GFN1-xTB (tight binding) gives tetragonal Si2GeSn in P-4m2 (+2% biaxial strain in the (001) plane) a volume per atom of 25 Å^3/atom. DFT-PBE gives trigonal CdHgTe2 in P3m1 (-0.5% uniaxial strain along [11-20]) a lowest optical phonon frequency at Γ (imaginary shown as negative) of 20.66 cm^-1. PET-OMat-S (machine-learned potential) gives CsKMoF6 in F-43m a volume per atom of 21 Å^3/atom. DFT-PBEsol gives Tl2Ba2CuO6 in I4/mmm (-0.5% uniaxial strain along [001]) (remark: doubtful) an average DOS within approximately ±0.4 eV of the Fermi level of 0.123 states/eV per atom and a uniaxial stress (tension positive) of -0.544 GPa. rev-vdW-DF2 gives Sn5S3Se7 in P3m1 a formation energy per atom of -0.4 eV per atom. DFT (r2SCAN) predicts that cubic perovskite PbHfO3 (started as Pm-3m) (remark: doubtful: it includes the strain energy of another functional's geometry) has a formation energy per atom of -2.7 eV per atom. DFT (LDA) predicts that PbHgTe2 in R3m (+3.6% biaxial strain in the (0001) plane, other dimensions held) has a directional harmonic mean hole mass ⟨1/mh*⟩⁻¹ of 0.505 m₀. DFT (LDA) gives rhombohedral Mg2TiGeO6 in R3 (-1% uniaxial strain along [0001]) a volume per atom of 10 Å^3/atom. GW (G₀W₀@PBEsol) predicts that tetragonal PbSi9 in I-4 has a calculated band gap Eg of 0.8 eV. DFT-PBEsol gives wurtzite MgO (+1.6% uniaxial strain along [11-20]) a volume per atom of 12 Å^3/atom. Experiment gives unstrained MgO (Fm-3m) a volume of 9.31 Å³/atom (296 K, diffraction). DFT-PBE gives PtCo in C2/m a ρ of 15.62 g/cm³, an average distance from each atom to its closest neighbor of 2.593 Å, a unit-cell edge length a of 9.597 Å, a b of 2.697 Å, a lattice constant c of 4.589 Å and a ∠(a, c) of the conventional cell of 114.6 degrees. Experimentally, PtCo (phase not stated) has a density of 15.74 g/cm³ (annealed, partially ordered). DFT-PBE gives orthorhombic WO3 in Cmcm (-3% uniaxial strain along [100], other dimensions held) an energy relative to the unstrained structure of 8.640 meV per atom and a uniaxial stress (tension positive) of -6.801 GPa. DFT-PBEsol predicts that CdPbSi2O7 in C2 has a calculated band gap Eg of 1.3 eV. DFT (r2SCAN) predicts that monoclinic HfTi7N8 in P2/m (-1% biaxial strain in the (100) plane) has a volume per atom of 10 Å^3/atom. DFT-PBEsol predicts that CsCl-type ZrPt has an average DOS within approximately ±0.2 eV of the Fermi level of 0.984 states/eV per atom and an average Fermi velocity of 5.715 10⁵ m/s. DFT-PBE gives monoclinic Zn2As2O7 in C2/m (at 3 GPa) an effective mass of electrons of 0.28 m₀. PBE+D3(BJ) gives trigonal TiSn2S3Se3 in P3m1 (+2.4% biaxial strain in the (0001) plane) (remark: doubtful: the gap is so narrow that the bands may be inverted) an effective mass of electrons of 0.84 m₀. DFT-PBE predicts that Ti2Si3C5 in R3m (+1.5% biaxial strain in the (0001) plane) (remark: doubtful) has an effective mass of electrons of 0.97 m₀. DFT (r2SCAN) predicts that tetragonal HfTiO4 in P-4m2 (at 3 GPa) has a unit-cell edge length a of 3.464 Å, a lattice constant c of 5.116 Å, a ρ of 7.853 g/cm³, an average distance from each atom to its closest neighbor of 1.974 Å, a shortest Hf nearest-neighbour distance of 1.997 Å and a maximum first-shell Hf–neighbour separation r_max of 1.997 Å. As measured, HfTiO4 (Pbcn) at ambient pressure has a density of 7.21 g/cm³. DFT-PBE gives orthorhombic CrMoN2 in Pmm2 (-1% biaxial strain in the (001) plane) an average DOS within approximately ±0.2 eV of the Fermi level of 0.637 states/eV per atom, an average Fermi velocity of 3.405 10⁵ m/s, an energy relative to the unstrained structure of 4.715 meV per atom and an average of the two in-plane principal stresses (tension taken as positive) of -8.162 GPa. DFT (r2SCAN) predicts that orthorhombic CdHgSTe in Pmm2 (-1% biaxial strain in the (001) plane) has a volume per atom of 30 Å^3/atom. DFT (r2SCAN) predicts that monoclinic In2GaAlO6 in Cm (-2.4% biaxial strain in the (100) plane) (remark: doubtful) has a directional harmonic mean hole mass ⟨1/mh*⟩⁻¹ of 1.636 m₀. DFT-PBEsol predicts that orthorhombic Cd3SbAs in Cmme (at 4.5 GPa) has a calculated band gap Eg of 0.0 eV. PET-OMAD-S (machine-learned potential) predicts that orthorhombic AgInBi2 in Immm (-1% biaxial strain in the (001) plane) has an energy relative to the unstrained structure of 0.937 meV per atom and an average of the two in-plane principal stresses (tension taken as positive) of -0.550 GPa. DFT-PBEsol predicts that trigonal Cd2Zn2S3Se in P3m1 (+1.5% uniaxial strain along [0001], other dimensions held) has an energy relative to the unstrained structure of 1.547 meV per atom and a uniaxial stress (tension positive) of 1.766 GPa. HSE06@PBE predicts that gamma-Ca2SiO4 has a calculated min. direct gap of 6.096 eV. SevenNet-0 (machine-learned potential) predicts that orthorhombic Na2YS2F in Cmmm has a bulk modulus B of 54 GPa. DFT-PBEsol gives TiSiC2 in P3m1 (remark: doubtful) a directional harmonic mean hole mass ⟨1/mh*⟩⁻¹ of 0.700 m₀. hybrid DFT (HSE06) gives PbSrTi2O6 in Amm2 (on the lattice of BaSrTi2O6) a calculated band gap Eg of 3.6 eV. Experimentally, Pb0.5Sr0.5TiO3 (alloy) has an optical gap of 3.55 eV (film). r2SCAN+rVV10 predicts that tetragonal BiAlO3 in P4mm (on the lattice of BiRuO3) has a calculated band gap Eg of 0.8 eV. DFT-PBEsol gives wurtzite HgTe a c44 of 11.44 GPa, a Poisson's ratio (Voigt–Reuss–Hill average) of 0.351, an aggregate compressional wave velocity VP of 2.756 km/s, an aggregate shear-wave velocity VS of 1.319 km/s and a Debye temperature from elastic wave velocities of 135.5 K. Measurements on HgTe (F-43m) find a Poisson's ratio of 0.35 (290 K, Hill average from single-crystal stiffnesses), a longitudinal speed of sound of 2.76 km/s (298 K) and a Debye temperature of 141.5 K. DFT (LDA) predicts that orthorhombic WCrGe2Si2 in Amm2 (-2% biaxial strain in the (100) plane) (remark: doubtful) has an average DOS within approximately ±0.2 eV of the Fermi level of 0.140 states/eV per atom.